crystal & space group & system & theory & remark & result & lab value \\
\hline
ReO3-type WO₃ & - & -3% uniaxial strain along [110] & r2SCAN & - & volume 13.7 Å³/atom & unstrained WO3 (P21/c): volume 13.24 Å³/atom (diffraction) \\
Ga2CO & P3m1 & - & PBE & - & volume 12.8 Å³/atom & - \\
SnGe2Te3 & P3m1 & - & LDA & - & computed bandgap 0.38 eV & - \\
GeC & - & sheet, +1.6% uniaxial strain along a shortest lattice vector & HSEsol & - & ionization energy 5.36 eV & - \\
ordered Hg₀.₅Zn₀.₅S & P6₃mc & +0.8% uniaxial strain along [11-20] & r2SCAN & - & volume 22.7 Å³/atom & - \\
ordered Sc₀.₈Al₀.₂N & I4/mmm & - & r2SCAN & - & min. optical phonon freq. at Γ (imag. as negative) -113.2 cm^-1 & - \\
In₂Al₂S₅O & C2 & +2% uniaxial strain along [100] & PBEsol & - & electron effective mass m* 0.14 mₑ & - \\
TaRuCo2 & P4/mmm & - & LDA & - & DOS within ~0.2 eV of E_F 1.102 states/eV per atom; ⟨v_F⟩ 3.099 10⁵ m/s & - \\
CdNi₂Cl₆ & - & two-dimensional structure & PBEsol & - & max. atomic spin moment m_s 1.453 Bohr magnetons & - \\
Fe₆GaSn & P6̄m2 & spins ferromagnetic & PBEsol & - & volume 12.4 Å³/atom & - \\
ordered Hf₀.₅Zr₀.₅O₂ & Pc & -2% uniaxial strain along [010] & r2SCAN & - & computed lowest direct bandgap 4.634 eV & - \\
3C-SiC & - & -1% biaxial strain in the (001) plane & GW (G0W0 from LDA) & - & computed bandgap 2.17 eV & unstrained SiC (beta, F-43m): band gap 2.4 eV \\
PbSi3O8 & Immm & - & PBEsol & - & computed bandgap 2.05 eV & - \\
PdRuCo8 & P2/m & -1% biaxial strain in the (010) plane & PBEsol & - & magnetic moment per atom 1.32 μB/atom & - \\
CePd₂Si₂ & I4/mmm & -2.4% biaxial strain in the (001) plane, other dimensions held & PBEsol & - & DOS at the Fermi level 1.076 states/eV per atom; total energy per atom referenced to zero strain 19.00 meV atom⁻¹; average of the two in-plane principal stresses (tension taken as positive) -7.874 GPa & - \\
CaPd₂As₂ & I4/mmm & - & r2SCAN & - & volume 19.0 Å³/atom & - \\
zinc-blende NiO & F4̄3m & - & PBE & - & magnetic moment per atom 0.91 μB/atom & - \\
ordered Cd₀.₅Zn₀.₅O & P4̄m2 & +1% biaxial strain in the (100) plane, other dimensions held & PBE & - & computed bandgap 0.00 eV & - \\
SnSi₅C₆ & P3m1 & +1.2% biaxial strain in the (0001) plane & GLLB-SC & - & electron effective mass m* 0.48 mₑ & - \\
ordered Sn₀.₂₅Ge₀.₇₅ & P4̄m2 & -1% biaxial strain in the (100) plane & PBE & - & DOS within ~0.2 eV of E_F 0.064 states/eV per atom; total energy per atom referenced to zero strain 1.944 meV atom⁻¹; average of the two in-plane principal stresses (tension taken as positive) -1.171 GPa & - \\
SnSi7 & Cm & - & PBEsol & - & enthalpy of formation 0.08 eV per atom & - \\
ordered Si₀.₅Ge₀.₂₅Sn₀.₂₅ & P3m1 & -1.2% biaxial strain in the (10-10) plane & PET-MAD-S 1.6 (machine-learned potential) & - & volume 23.9 Å³/atom & - \\
AgPt₃Au₂ & C2 & - & r2SCAN & - & volume 16.3 Å³/atom & - \\
InB7N8 & Cm & - & PET-MAD-S 1.6+D3(BJ) (machine-learned potential) & without LO-TO splitting & highest optical phonon frequency at Γ 1453 cm^-1 & - \\